First-principles data

DFT-PBEsol run on VRh in Cmmm, no. 65, ε_[010] = -0.75%, uniaxial finished: cell volume per atom = 13.1 Å³/atom [experiment: unstrained VRh (P4/mmm): volume = 13.58 Å³/atom (diffraction)]
DFT-r2SCAN run on Sr2FeAsO6 in I4/m, no. 87, ferromagnetic configuration finished: strong optical absorption onset E_onset at 10 μm⁻¹ = 2.260 eV, reflectance at 589 nm = 22.32 %, real refractive index (589 nm) = 2.766, 589 nm extinction coefficient = 0.244, real refractive index (193 nm) = 1.725, 193 nm extinction coefficient = 0.393